At the HISS level, Y3Fe2Zn in #123 (remark: doubtful; without LO-TO splitting) shows a top optical phonon of 186 cm-1.

At the PET-OMAD-S (machine-learned potential) level, Ba2TlSbO6 in #87 (remark: without LO-TO splitting) shows a top optical phonon of 665 cm-1.

At the PET-OMat-S+D3(BJ) (machine-learned potential) level, RbLiSnCl6 in P312 (remark: without LO-TO splitting) shows a top optical phonon of 313 cm-1.

At the DFT (r2SCAN) level, Sr6AlFeO2 in Fm-3m (-1% uniaxial strain along [111]) (remark: doubtful; without LO-TO splitting) shows a top optical phonon of 296 cm-1.

According to DFT-PBEsol, MoCuAl in #129 (remark: without LO-TO splitting) has a top optical phonon of 312 cm-1.

According to DFT (r2SCAN), Ca6STeSe4 in #12 (remark: without LO-TO splitting) has a top optical phonon of 256 cm-1.

At the hybrid DFT (HSE06) level, AuCoTe2 in #194 (remark: without LO-TO splitting) shows a top optical phonon of 285 cm-1.

At the DFT (r2SCAN) level, Sr3Sc2Li2O5Se2 in #139 (remark: without LO-TO splitting) shows a top optical phonon of 760 cm-1.

According to DFT-PBEsol, B2 CoSi (remark: without LO-TO splitting) has a top optical phonon of 283 cm-1. Measurements on CoSi (P213) find a highest zone-centre phonon of 420 cm⁻¹ (single crystal, infrared reflectivity).

According to hybrid DFT (HSE06), ordered Mg0.5Hg0.5Se in #115 (+3.6% equibiaxial strain in (001), other strain components zero) (remark: without LO-TO splitting) has a top optical phonon of 245 cm-1.

At the PET-OMAD-S (machine-learned potential) level, CdP2 in #98 (remark: without LO-TO splitting) shows a top optical phonon of 447 cm-1. When CdP2 (P43212) is measured, the highest zone-centre phonon is 465.7 cm⁻¹ (single crystal, infrared reflectance).

At the PET-MAD-S 1.6 (machine-learned potential) level, VRu2Mg in Fm-3m (at 10 GPa) (remark: without LO-TO splitting) shows a top optical phonon of 370 cm-1.

At the PET-OMAD-S (machine-learned potential) level, Sc2ZrN3 in #71 (remark: without LO-TO splitting) shows a top optical phonon of 568 cm-1.

At the DFT (r2SCAN) level, MnSiAl in #131 (remark: doubtful; without LO-TO splitting) shows a top optical phonon of 443 cm-1.

According to PET-MAD-S 1.6 (machine-learned potential), Na3BrF2 in #164 (remark: without LO-TO splitting) has a top optical phonon of 304 cm-1.

At the DFT (LDA) level, CuHg2AlSe4 in #121 (remark: without LO-TO splitting) shows a top optical phonon of 350 cm-1.

According to DFT-PBEsol, MgTaCu2 in #225 (remark: without LO-TO splitting) has a top optical phonon of 302 cm-1.

According to DFT-PBEsol, HfTiBS in #160 (remark: without LO-TO splitting) has a top optical phonon of 588 cm-1.

According to SevenNet-l3i5 (machine-learned potential), In5AlP4Sb2 in P3m1 (+1.5% uniaxial strain along [1-100], other dimensions held) (remark: without LO-TO splitting) has a top optical phonon of 406 cm-1.

According to rVV10, K3Ga3S3Te2Se in P31m (on the lattice of Tl3Ga3S3Te2Se) (remark: doubtful: a control may not isolate what it is meant to, or may not be quite as described; without LO-TO splitting) has a top optical phonon of 241 cm-1.

According to PET-MAD-S 1.6 (machine-learned potential), CdHgBe2Te4 in #156 (remark: without LO-TO splitting) has a top optical phonon of 480 cm-1.

At the PET-OMat-S (machine-learned potential) level, ZrIrZnIn in #216 (ε = +2% along [110], all other strain components zero) (remark: without LO-TO splitting) shows a top optical phonon of 182 cm-1.

At the r²SCAN+D4 level, LiSbO2 in C2/c (remark: without LO-TO splitting) shows a top optical phonon of 615 cm-1.

According to PET-MAD-S 1.6 (machine-learned potential), TiWCAs in #186 (remark: without LO-TO splitting) has a top optical phonon of 614 cm-1.